Formula	Symmetry	Case	measured	Theory	Remark	Result
ordered In<sub>0.25</sub>Al<sub>0.75</sub>P	Pmm2, orthorhombic	-	-	SevenNet-l3i5 (machine-learned potential)	-	mean atomic volume 22.1 Å3/atom
Zr<sub>3</sub>Pb	Cmcm, orthorhombic	-	-	DFT-r2SCAN	-	bulk elastic modulus 102 GPa
RhCu<sub>2</sub>In	P4/mmm, tetragonal	-	-	DFT-PBEsol	-	directionally averaged resistivity–mean free path product 16.20 10⁻¹⁶ Ω m²; ρλ figure of merit for basal-plane transport 13.88 10⁻¹⁶ Ω m²; ρλ along the c-axis 24.31 10⁻¹⁶ Ω m²; Poisson's ratio (Voigt–Reuss–Hill average) 0.314; aggregate compressional wave velocity V<sub>P</sub> 5.032 km/s; polycrystalline shear wave velocity 2.622 km/s
ScAlN2	P4/nmm	at 3 GPa	-	SOGGA	doubtful: the gap is so narrow that the bands may be crossed or inverted	calculated energy band gap 0.04 eV
WRu<sub>3</sub>Al<sub>2</sub>	P4/mmm, tetragonal	+2% biaxial strain in the (100) plane, other dimensions held	-	DFT-r2SCAN	-	calculated energy band gap 0.00 eV
Al<sub>3</sub>BNP<sub>3</sub>	Cm, monoclinic	-	-	optB88-vdW	-	mean atomic volume 15.9 Å3/atom
distrontium germanide	Fm-3m, cubic	-	-	AFQMC	-	cohesive energy per atom 3.026 eV atom⁻¹
ordered In<sub>0.2</sub>Al<sub>0.8</sub>Sb	Imm2, orthorhombic	-1.5% biaxial strain in the (001) plane	-	DFT-PBEsol	-	ΔE vs. the undeformed cell 3.322 meV per atom; mean in-plane normal stress in the tension-positive convention -1.196 GPa
Ba<sub>2</sub>LaFeO<sub>6</sub>	Fm-3m, cubic	-	-	DFT-r2SCAN	not the ground state	net magnetic moment μ 0.30 μB per atom
half-Heusler TiPtGe	F-43m	-0.8% biaxial strain in the (001) plane	-	DFT-r2SCAN	-	D<sub>calc</sub> 10.01 g cm⁻³; mean nearest-neighbour distance 2.571 angstrom; shortest bond length from Pt to its first coordination sphere 2.571 angstrom; maximum first-shell bond length around platinum 2.571 angstrom; lattice strain Δd/d<sub>0</sub> of the (001) planes 0.989 %
ZrTiMoN<sub>3</sub>	Imm2, orthorhombic	-	-	DFT-HSE06	-	density of states N(E) averaged over approximately E<sub>F</sub> ± 0.2 eV 0.233 states/eV per atom
Mg<sub>2</sub>CuSn	P4/mmm, tetragonal	-	-	DFT-r2SCAN	-	E<sub>form</sub> -0.05 eV atom⁻¹
Li2HgSiS2Se2	C2	-	-	DFT-PBEsol	-	static dielectric constant 10.9
CsTaF<sub>3</sub>	Pm-3m, cubic	on the lattice of CsVF3	-	DFT-HSE06	doubtful: the cells may be in different spin or electronic states, so their differences needn't come from the stated change	highest Γ-point phonon frequency of the simulation cell 458.4 cm-1
rock-salt aluminum nitride	-	-	AlN (P63mc): volume 10.43 Å³/atom (diffraction)	PET-OMAD-S (machine-learned potential)	-	mean atomic volume 8.3 Å3/atom
Mg<sub>2</sub>YSnN	P4/mmm, tetragonal	-	-	DFT-PBEsol	without LO-TO splitting	highest optical phonon frequency at Γ 404 cm-1